Calculated properties

HSE06@PBE gives GeSi3(100) [C2/m, monoclinic] (hydrogen-terminated film, 6.3 Å thick) a computed energy band gap of 1.99 eV.
HSE06@PBE predicts that rhombohedral GeTe(11-20) (6.2-Å-thick slab) has a computed energy band gap of 0.75 eV. Measurements on bulk GeTe (R3m) find an optical gap of 0.5 eV.
WC gives C54 TiGe2(001) (10.9-Å-thick slab) a computed energy band gap of 0.00 eV. In experiments on bulk TiGe2 (Fddd), the band gap is 0 eV (metallic, no gap).
HSE06@PBE predicts that Ga3AlN2P2(010) [Cm, monoclinic] (8.8-Å-thick slab) has a computed energy band gap of 2.30 eV.
HSE06@PBE predicts that ferroelectric LiNbO3 has a computed energy band gap of 5.52 eV. When LiNbO3 (R3c) is measured, the band gap is 4.09 eV (UV absorption edge).
PBEsol predicts that InAlO3 [Cm] has a computed energy band gap of 2.00 eV.
HSEsol gives NaBeAs(11-20) [P63/mmc, hexagonal] (5.7-Å-thick slab) a computed energy band gap of 1.93 eV.
LDA predicts that CsO3Cl [R3m] has a computed energy band gap of 5.22 eV.
PBEsol predicts that Lu2AlGaB8 [Amm2, orthorhombic] has a computed energy band gap of 0.00 eV.
HSE06 gives HgS(10-10) [P63mc, hexagonal] (3.7-Å-thick slab) a computed energy band gap of 1.45 eV. In the lab, bulk HgS (trigonal) shows a band gap of 2.0 eV (approximate value).
PBE0@PBE predicts that Ga3Al2PAs4 [Cm, monoclinic] has a computed energy band gap of 2.39 eV.
r2SCAN+rVV10 predicts that a free-standing 2D crystal of 1T-HfSe2 [P-3m1, trigonal] (1 ML) has a computed energy band gap of 0.84 eV. Measurements on HfSe2 (P-3m1) find a band gap of 1.13 eV (n-type).
HSE03 gives HfTiO4(100) [I-4m2, tetragonal] (7.8-Å-thick slab) a computed energy band gap of 4.34 eV. In the lab, HfTiO4 (orthorhombic, Pbcn) shows an optical gap of 3.42 eV (nanostructure, nanocrystalline sputtered film, allowed indirect transition, optical transmission).
PBE gives a free-standing 2D crystal of InGaSe2 [R3m, rhombohedral] (2L) a computed energy band gap of 1.03 eV.
PBE gives β-Sn(001) (4.0-Å-thick slab) a computed energy band gap of 0.00 eV. In experiments on bulk Sn (I41/amd), the band gap is 0 eV (a metal, no gap).
HSE06@PBE gives GeSiO4 [P21, monoclinic] a computed energy band gap of 6.08 eV.